Simulation summary

| compound | symmetry | case | theory | remark | result | experiment |
|---|---|---|---|---|---|---|
| SnSb2Te4 | R-3m | Ga substituting for Sn, 25% Ga | HSE06 | - | calculated largest spacing between adjacent energy levels near the Fermi level 0.381 eV; calculated HOMO-LUMO gap 0.000 eV | - |
| mullite-type Al₄Bi₂O₉ | - | cobalt incorporated on the aluminum sublattice (Co_{Al}) (6-fold site), substitution level 1/8 | GW (G0W0 from r2SCAN) | - | calculated largest spacing between adjacent energy levels near the Fermi level 3.719 eV; calculated HOMO-LUMO gap 3.719 eV | - |
| wolframite-type GaTaO4 | P2/c | Ni substituting for Ga, 25% Ni | HSE06 | doubtful | calculated largest spacing between adjacent energy levels near the Fermi level 2.025 eV | undoped GaTaO4 (P2/c): band gap = 4.61 eV (powder, diffuse reflectance) |
| BiYO₃ | R3c, rhombohedral | - | LAK | - | calculated largest spacing between adjacent energy levels near the Fermi level 3.774 eV; calculated HOMO-LUMO gap 3.774 eV | BiYO3 (defective fluorite-type cubic, Fm-3m): smallest direct gap = 3.6 eV (film, spectroscopic ellipsometry and optical transmission) |
| ordered PtS₁.₅Se₀.₅ | - | two-dimensional (2D) nanosheet | HSE06 | - | calculated largest spacing between adjacent energy levels near the Fermi level 2.397 eV; calculated HOMO-LUMO gap 2.397 eV | - |
| MgSiO₃ post-perovskite | - | - | evGW0@r2SCAN | - | calculated largest spacing between adjacent energy levels near the Fermi level 8.158 eV; calculated HOMO-LUMO gap 8.158 eV | MgSiO3 (enstatite, Pbca): band gap = 8.8 eV (300 K, normal-incidence specular reflectance) |
| Bi₄MgO₈ | P-1, triclinic | - | HSE06 | - | calculated largest spacing between adjacent energy levels near the Fermi level 1.994 eV; calculated HOMO-LUMO gap 1.994 eV | - |
| Cd₂Pb₂S₃Te | P1, triclinic | neutral interstitial fluorine atom (Fᵢ), 32-atom supercell | HSE06 | - | calculated largest spacing between adjacent energy levels near the Fermi level 1.287 eV; calculated HOMO-LUMO gap 0.000 eV | - |